Computed values

formula; space group; case; theory; result; measured
InGaAlSb3; P3m1; -; SevenNet-l3i5 (machine-learned potential); lowest zone-centre optic mode frequency (negative when imaginary) 31.16 1/cm; -
trigonal AlMoN2; P-3m1; -; PBEsol; lowest zone-centre optic mode frequency (negative when imaginary) 237.8 1/cm; -
monoclinic Sn2GeSi; Cm; -; PET-OMat-S (machine-learned potential); lowest zone-centre optic mode frequency (negative when imaginary) 37.62 1/cm; -
monoclinic InGa2Sb3; Cm; -; PET-MAD-S 1.6+D3(BJ) (machine-learned potential); lowest zone-centre optic mode frequency (negative when imaginary) 39.34 1/cm; -
hexagonal CrSi2; P6422; -; r2SCAN; lowest zone-centre optic mode frequency (negative when imaginary) 210.5 1/cm; -
hexagonal KSrCO3F; P-6m2; +4.5% uniaxial strain parallel to [0001]; PBE+D3(BJ)-ATM; "lowest zone-centre optic mode frequency (negative when imaginary) 75.57 1/cm; average high-frequency dielectric constant 2.299; long-wavelength index of refraction (isotropic average) 1.516; birefringence (ne − no) -0.120"; unstrained KSrCO3F (P-6m2): size of the birefringence = 0.1117 (at 532 nm, refractive indices measured at five wavelengths)
CuInSe2; P-4m2; -; PBE+D3(BJ); lowest zone-centre optic mode frequency (negative when imaginary) 46.63 1/cm; -
hexagonal MgS; P63mc; +2% biaxial strain parallel to (0001); PBEsol; "lowest zone-centre optic mode frequency (negative when imaginary) 36.14 1/cm; average high-frequency dielectric constant 4.150; long-wavelength index of refraction (isotropic average) 2.037; birefringence (ne − no) 0.002"; "unstrained MgS (B1, Fm-3m): refractive index = 2.271 (at 589 nm); unstrained MgS (rock-salt, Fm-3m): electronic permittivity = 5.11"